First-principles data

Ba2HfZrO6 in P4/mmm, pressurized to 4.5 GPa by GLLB-SC (remark: doubtful: the result may have an error that comes from the set-up or the analysis) -> mean electron effective mass 0.55 m_e
Cu2NiSn in Pmmn, +1.5% (001) biaxial strain by DFT-PBEsol -> longest distance from Ni to its first shell of neighbours 2.761 Å, strain normal to the (001) plane -1.626 %
tin(IV) oxide (SnO2), two-dimensional (2D) nanosheet by DFT-r2SCAN -> lattice constant a 3.196 Å, mean distance to the nearest neighbour 2.096 Å, height between the outermost atoms 1.988 Å
Pr2CN2O2 in P-3m1, uniaxial strain ∥ [11-20]: +1.5%, transverse dimensions constant by DFT-PBEsol -> net magnetic moment 0.57 μB/atom
CeAgCuGe2 in I-4m2, +0.5% biaxial strain in the (001) plane by DFT-PBEsol -> net magnetic moment 0.15 μB/atom
K2MnHgF6 in I4/mmm by PBE+U -> formation energy -2.62 eV/atom
GaGeSbTe4 in I-4m2, constrained to the ScGeSbTe4 lattice by DFT-PBE -> density of states within about 0.2 eV of the Fermi level 0.617 states/eV per atom
HfZrS2Se2, two-dimensional (2D) nanosheet, ε_biax = -0.75% in plane by DFT-PBE -> energy relative to the unstrained cell 1.238 meV/atom, mean in-plane stress, positive in tension -0.663 N/m
CaMnSnO4 in Imma, +2% uniaxial strain along [100] by DFT-PBE -> longest distance from Mn to its first shell of neighbours 2.303 Å, mean transverse strain -0.679 %
wurtzite mercury(II) sulfide by DFT-PBE (remark: doubtful) -> shear modulus (Hill average) 14.85 GPa, Young's modulus (Hill average) 40.53 GPa, elastic constant C11 71.85 GPa, elastic constant C12 44.66 GPa, elastic constant C13 34.08 GPa, elastic constant C33 80.90 GPa
lead(II) zirconate (PbZrO3) in P4mm, +1.2% (100) biaxial strain by DFT-r2SCAN -> volume 14.9 Å³/atom; vs measured: unstrained PbZrO3 (Pbam): volume 14.25 Å³/atom (300 K, diffraction)
NiAl2 in P-3m1 by rev-vdW-DF2 (remark: doubtful) -> mean Fermi velocity 5.724 10⁵ m/s